Simulation summary

We ran r²SCAN on FeSiO3 orthopyroxene and found that its polycrystalline shear modulus G is 52.3 GPa, its Young's modulus of a randomly oriented polycrystal is 131 GPa, its Poisson coefficient ν in the isotropic approximation is 0.250, its single-crystal elastic constant C11 is 147 GPa, its single-crystal elastic constant C12 is 58.5 GPa and its single-crystal elastic constant C13 is 32.2 GPa. As measured, FeSiO3 (Pbca) has a shear modulus of 54 GPa (ferrosilite) and a Poisson's ratio of 0.28 (295 K, Voigt-Reuss-Hill average of measured elastic constants).